DFT results

rhombohedral LiCo3S8 [R-3, rhombohedral]
functional: r2SCAN meta-GGA
computed bandgap energy: 0.0 eV

cubic CoAsS [P213, cubic]
functional: r2SCAN meta-GGA
shear modulus: 120.3 GPa
elastic modulus (E): 282 GPa

orthorhombic Mn3Co3B2 [Amm2, orthorhombic]
functional: r2SCAN meta-GGA
formation energy per atom: -0.3 eV atom⁻¹

orthorhombic ZnBeO2 [Pmc21, orthorhombic]
functional: DFT (PBE)
formation energy per atom: -2.0 eV atom⁻¹

tetragonal KMn4AsTe3 [I4mm, tetragonal]
functional: r2SCAN+rVV10
total magnetic moment per atom: 0.0 μ_B/atom

orthorhombic POCl3 [Cmc21, orthorhombic]
functional: rev-vdW-DF2
formation energy per atom: -1.1 eV atom⁻¹
expt.: POCl3 (phase not stated): formation enthalpy = -628.9 kJ/mol (298 K)

LiCrO3 [Pnma]
functional: r2SCAN+U
mass density: 4.12 g/cm^3
E_hull (compound itself excluded from the hull): 241 meV atom⁻¹
DOS(EF): 0.27 per eV per atom

monoclinic ZnN2H4Te [P21, monoclinic]
functional: DFT (PBE)
total magnetic moment per atom: 0.0 μ_B/atom

tetragonal CoCu2Ga6 [I4/mmm, tetragonal]
functional: r2SCAN meta-GGA
average volume per atom: 15 Å³/atom

tetragonal MgInAlTe4 [I-4, tetragonal]
functional: r2SCAN+rVV10
average volume per atom: 34 Å³/atom

tetragonal MnNi4RuPt2 [I4/mmm, tetragonal]
functional: r2SCAN meta-GGA
total magnetic moment per atom: 1.2 μ_B/atom

orthorhombic SrSiB2O6 [Ama2, orthorhombic]
functional: DFT (PBE)
average volume per atom: 11 Å³/atom

ilmenite MgSnO3
functional: vdW-DF-cx
average volume per atom: 11 Å³/atom

hexagonal K2W3Mo3Se6 [P-6, hexagonal]
functional: r2SCAN meta-GGA
computed bandgap energy: 0.4 eV

rhombohedral Eu3Pt7B2 [R-3m, rhombohedral]
functional: DFT (PBE)
average volume per atom: 17 Å³/atom
expt.: volume = 16.95 Å³/atom (293 K, diffraction)

orthorhombic ThI2Cl2 [Imma, orthorhombic]
functional: r2SCAN+rVV10
average volume per atom: 33 Å³/atom

tetragonal Li3ScBi2 [I-42d, tetragonal]
functional: r2SCAN meta-GGA
total magnetic moment per atom: 0.0 μ_B/atom

tetragonal MnInBi2 [I-42d, tetragonal]
functional: r2SCAN meta-GGA
total magnetic moment per atom: 1.0 μ_B/atom

tetragonal K2O [I4/m, tetragonal]
functional: HSE06 hybrid DFT
formation energy per atom: -0.9 eV atom⁻¹
expt.: K2O (cubic, Fm-3m): formation enthalpy = -363 kJ/mol

tetragonal Ba2CaMg3P4 [P42/mcm, tetragonal]
functional: r2SCAN+rVV10
formation energy per atom: -1.1 eV atom⁻¹

Rh4TlAs3 [Imm2]
functional: r2SCAN meta-GGA
mass density: 10.47 g/cm^3
E_hull (compound itself excluded from the hull): 23 meV atom⁻¹
cohesive energy of the solid: 4.50 eV atom⁻¹
DOS(EF): 0.34 per eV per atom

monoclinic Li2WTcO6 [Pc, monoclinic]
functional: r2SCAN+U
computed direct band gap: 1.22 eV

Ca2HfO4 [P21/c], gap: HSE06, wavelength: 589, thickness: 500
functional: r2SCAN+rVV10 with independent particles and HSE06's gap, at 589 nm
refractive index at 589 nm (for photon energies below the direct gap): 1.91
birefringence at 589 nm (if below the direct band gap): 0.035

tetragonal GeS2 [P42/nmc, tetragonal]
functional: r2SCAN+rVV10
remark: the crystal is unstable
−ΔE_rxn for O2 uptake: 4.59 eV per molecule